First-principles data

We ran PBEsol on LuSc3Ga2Al2O12 [R3] (+2.4% uniaxial deformation along [0001], cell otherwise fixed) (remark: doubtful: it includes the strain energy of another functional's geometry) and found that its energy relative to the unstrained cell is 12.57 meV/atom.
When RuIrSi4 (ruthenium iridium silicide) [R-3m] (external pressure of 2.5 GPa) is calculated with PBEsol, the theoretical band gap is 0.00 eV.
When Ca2TiSnO6 (calcium titanium tin oxide) [I4/m] is calculated with LDA, the lowest optical phonon at the zone centre (negative if imaginary) is -150.4 cm⁻¹, the mean electronic relative permittivity is 4.950, the long-wavelength refractive index (mean over directions) is 2.225 and the birefringence (extraordinary less ordinary index) is 0.029.
When Li2HOI [Pnma] is calculated with PBEsol, the formation energy is -1.54 eV per atom.
When Ti3Co3Ge2Si [P-6] (+2% biaxial strain in the (0001) plane) is calculated with SevenNet-0 (machine-learned potential), the energy relative to the unstrained cell is 4.478 meV/atom and the mean in-plane stress, positive in tension is 2.468 GPa.
We ran PBEsol on YSc2GaN4 (yttrium scandium gallium nitride) [I4/mmm] and found that its hole mass (harmonic mean over directions) is 0.422 m_e, its shear modulus (Hill average) is 122.3 GPa, its Young's modulus (Hill average) is 303.4 GPa, its elastic constant C11 is 332.3 GPa and its elastic constant C12 is 88.89 GPa.
We ran MEAM (force field) on the Fe-Pt compound FePt3 [P4/mmm] (external pressure of 4.5 GPa) and found that its volume is 14.0 Å³ per atom. In experiments on FePt3 (Pm-3m) at ambient pressure, the volume is 14.42 Å³/atom (diffraction).
When MoSnS4 (molybdenum tin sulfide) [Cmmm] is calculated with r2SCAN, the density of states within about 0.2 eV of the Fermi level is 0.485 states/eV per atom.
When TiSi [Cmmm] (+2% biaxial strain in the (001) plane) is calculated with PBE, the lowest optical phonon at the zone centre (negative if imaginary) is 125.8 cm⁻¹.
We ran PBE on TaNbC (tantalum niobium carbide) [P-3m1] (-1.5% biaxial strain parallel to (11-20)) (remark: doubtful) and found that its energy relative to the unstrained cell is 9.263 meV/atom.
When Pb3ZrSn2O9 (lead zirconium tin oxide) [Pmm2] is calculated with vdW-DF, the electron effective mass is 0.36 electron masses.
When C14 TiFe2 (-3% biaxial strain parallel to (0001)) is calculated with EAM (force field), the volume is 12.8 Å³ per atom. Experiment gives unstrained TiFe2 (P63/mmc) a volume of 13.00 Å³/atom (diffraction).
When Ga2Al2GeO8 [Cm] (uniaxial strain ε = -2% along [001]) is calculated with PBEsol, the energy relative to the unstrained cell is 3.336 meV/atom and the uniaxial stress, positive in tension is -4.911 GPa.
We ran PBE on Ni4Hg3Si3 (nickel mercury silicide) [Pm] and found that its density of states within about 0.2 eV of the Fermi level is 0.294 states/eV per atom.
We ran PBEsol on GeSiCSn [Pmn21] and found that its lattice constant a is 3.100 Å, its lattice constant b is 8.588 Å, its lattice constant c is 5.049 Å, its density is 5.719 g/cm³, its mean distance to the nearest neighbour is 2.140 Å and its shortest distance from Si to its first shell of neighbours is 1.862 Å.
When Pb4Sb2S5Te2 [R-3m] (-2.4% uniaxial strain along [1-100]) is calculated with HSE06, the theoretical band gap is 0.63 eV.
We ran MACE-MPA-0 (machine-learned potential) on CoPtNi6Si4 (cobalt platinum nickel silicide) [Pm] and found that its formation energy is -0.53 eV per atom.
We ran r2SCAN on the Ir-Cu-Al compound IrCu6Al [R-3m] and found that its volume is 12.2 Å³ per atom.
We ran PBE+U on Ca4CrRe2O12 (calcium chromium rhenium oxide) [R-3m] and found that its magnetic moment is 0.10 μB per atom.
We ran optB88-vdW on NbMoS2Se2 [P3m1] and found that its volume is 20.8 Å³ per atom.
When the Ru-Ag compound RuAg [P4/mmm] (same cell size and shape as RuIr) is calculated with r2SCAN, the density of states within about 0.2 eV of the Fermi level is 1.421 states/eV per atom and the mean Fermi velocity is 3.433 10⁵ m/s.
When RuIrO4 (ruthenium iridium oxide) [P-421m] (-3% biaxial strain parallel to (110)) is calculated with PBEsol, the theoretical band gap is 0.00 eV.
When Au4NI [I-4m2] is calculated with LDA (remark: doubtful: it includes the strain energy of another functional's geometry), the formation energy is 0.47 eV per atom.
When CuAu-ordered Ga2PAs [P-4m2] is calculated with GFN1-xTB (tight binding), the bulk modulus is 63 GPa.
We ran PBEsol on Ba2CdHgSe4 (barium cadmium mercury selenide) [Pmn21] and found that its density is 6.314 g/cm³, its mean distance to the nearest neighbour is 2.765 Å, its lattice constant a is 4.305 Å, its lattice constant b is 7.579 Å, its lattice constant c is 14.57 Å and its mean distance from the Se site to its first shell of neighbours is 2.635 Å.
We ran PBEsol on Li2SrNb2O7 [I4/mmm] (+1.5% biaxial strain in the (001) plane) (remark: doubtful: the differences between the cells may be largely numerical noise or rounding) and found that its electron effective mass is 0.41 electron masses.
When the Hf-Fe compound HfFe2 [Fd-3m] is calculated with SevenNet-l3i5 (machine-learned potential) (remark: without LO-TO splitting), the highest zone-center phonon is 355 cm⁻¹.
We ran PBEsol on Cu2CdZnO4 (copper cadmium zinc oxide) [Pm] and found that its volume is 12.5 Å³ per atom.
When L12 Fe3Ga (ferromagnetic) is calculated with PBE, the lattice constant a is 3.669 Å, the density is 7.975 g/cm³ and the mean distance to the nearest neighbour is 2.595 Å. When Fe3Ga (Pm-3m) is measured, a = 3.701 Å (diffraction).
We ran r2SCAN on CuSnF6 (copper tin fluoride) [P-1] and found that its magnetic moment is 0.12 μB per atom.
When Cd2SSe [P4/nmm] (external pressure of 1.5 GPa) is calculated with rVV10 (remark: doubtful), the density of states within about 0.2 eV of the Fermi level is 0.112 states/eV per atom.
We ran PBE on Ba2NF [P-3m1] (+3% biaxial strain parallel to (0001)) and found that its strain normal to the (0001) plane is -0.907 %.